Computed values

At the MACE-MPA-0+D3(BJ) (machine-learned potential) level, MoSeTe (space group R3m) shows a volume of 22.1 Å³ per atom.

At the MACE-MPA-0 (machine-learned potential) level, NbTa2C3 (space group P-3m1) shows a volume of 11.3 Å³ per atom.

At the r2SCAN level, Hf4Zr2C5N (space group C2) shows a volume of 12.5 Å³ per atom.

According to PBEsol, Co6TiSi2Ge4 (space group P-6m2) has a volume of 12.1 Å³ per atom.

According to MACE-MPA-0 (machine-learned potential), Pt2Pd2SiGe3 (space group Pm) has a volume of 16.2 Å³ per atom.

According to r2SCAN, GaInAsSb (space group R3m) has a volume of 28.9 Å³ per atom.

According to LDA, AlGaIn2P3As (space group Cm) has a volume of 23.2 Å³ per atom.

According to PBEsol, AlGaPAs (space group Cm) has a volume of 21.5 Å³ per atom.

At the PBEsol level, InGaAlN3 (space group P3m1) shows a volume of 12.4 Å³ per atom.

According to PBEsol, CeNiAs (space group P63/mmc) has a volume of 18.5 Å³ per atom.

At the PET-OMat-S (machine-learned potential) level, TiTaO4 (space group Cmmm) shows a volume of 11.5 Å³ per atom.

At the PBEsol level, La2OSeS (space group Pmn21) shows a volume of 23.3 Å³ per atom.

According to optB88-vdW, AlBNAs (space group P-6m2) has a volume of 16.2 Å³ per atom.

According to PBEsol, FeRuBi2O6 (space group R3) has a volume of 12.1 Å³ per atom.

According to PBEsol, Ni2PdPtSi4 (space group Pm) has a volume of 13.3 Å³ per atom.

According to PBE+D3(BJ), BiSbSeTe2 (space group R3m) has a volume of 30.5 Å³ per atom.

According to LDA+U, W2CuLi2O8 (space group P-1) has a volume of 10.1 Å³ per atom. Measurements on it find a volume of 10.64 Å³/atom (diffraction).

At the MACE-MPA-0 (machine-learned potential) level, Cd2SSe (space group P3m1) shows a volume of 28.2 Å³ per atom.

At the PBE level, Sc3GaO6 (space group R3) shows a volume of 11.5 Å³ per atom.

According to PBEsol, CaSr2AsBr3 (space group P4/mmm) has a volume of 32.1 Å³ per atom.

At the r²SCAN+rVV10 level, Pb3S2Se (space group Immm) shows a volume of 27.1 Å³ per atom.

According to vdW-DF-cx, Cd2SrPSb (space group P3m1) has a volume of 26.8 Å³ per atom.

According to PBEsol, TiHfN2 (space group P-3m1) has a volume of 10.8 Å³ per atom.

According to EAM (force field), CoCu (space group P-6m2) has a volume of 11.5 Å³ per atom.